PBE+U run on triclinic Cs2K2Mn3O5 [P-1] finished: cell parameter a = 6.485 angstrom, lattice parameter b = 9.171 angstrom, cell length c = 9.172 angstrom
DFT-r2SCAN run on KScHf2O6 [Amm2], at 10 GPa finished: cell parameter a = 8.027 angstrom, lattice parameter b = 5.564 angstrom, cell length c = 5.756 angstrom, mass density = 6.937 g/cm^3, mean nearest-neighbor separation = 2.063 angstrom, minimum first-shell distance around Sc = 1.985 angstrom
DFT-PBE run on rhombohedral OsAgS3 [R3c], (0001)-plane biaxial strain: -1% finished: cell parameter a = 6.230 angstrom, cell length c = 16.20 angstrom, mass density = 7.215 g/cm^3, mean nearest-neighbor separation = 2.342 angstrom, minimum first-shell distance around Ag = 2.500 angstrom, maximum distance from Ag to its first-shell neighbors = 2.589 angstrom
DFT-r2SCAN run on trigonal Cs4Au6S5 [P31m] finished: cell parameter a = 10.39 angstrom, cell length c = 5.366 angstrom, mass density = 6.201 g/cm^3, mean nearest-neighbor separation = 2.647 angstrom, minimum first-shell distance around Au = 2.310 angstrom, maximum distance from Au to its first-shell neighbors = 2.321 angstrom; vs experimental value: a = 10.243, c = 5.29 Å (diffraction)
DFT-PBEsol run on MnCoP [Pnma], -1.5% biaxial strain in the (100) plane finished: cell parameter a = 5.857 angstrom, lattice parameter b = 3.361 angstrom, cell length c = 6.493 angstrom, mass density = 7.526 g/cm^3, mean nearest-neighbor separation = 2.210 angstrom, minimum first-shell distance around P = 2.133 angstrom; vs experimental value: MnCoP (Pnma): a = 5.96, b = 3.49, c = 6.717 Å (diffraction, on the paper's own axes)
DFT-PBE run on MgZnGeO4 [I212121] finished: cell parameter a = 6.782 angstrom, lattice parameter b = 7.136 angstrom, cell length c = 7.271 angstrom, mass density = 4.272 g/cm^3, mean nearest-neighbor separation = 1.841 angstrom, minimum first-shell distance around Mg = 1.982 angstrom
DFT-PBEsol run on orthorhombic MnFe2Pd3Ni6 [Pmm2], (001)-plane biaxial strain: +0.8% finished: cell parameter a = 3.638 angstrom, lattice parameter b = 3.655 angstrom, cell length c = 10.81 angstrom, mass density = 9.684 g/cm^3, mean nearest-neighbor separation = 2.545 angstrom, minimum first-shell distance around Mn = 2.578 angstrom
DFT-PBEsol run on tetragonal Sc6CdB2Sb [P4/mmm] finished: cell parameter a = 4.599 angstrom, cell length c = 9.286 angstrom, mass density = 4.443 g/cm^3, mean nearest-neighbor separation = 2.491 angstrom, minimum first-shell distance around Cd = 3.252 angstrom, maximum distance from Cd to its first-shell neighbors = 3.259 angstrom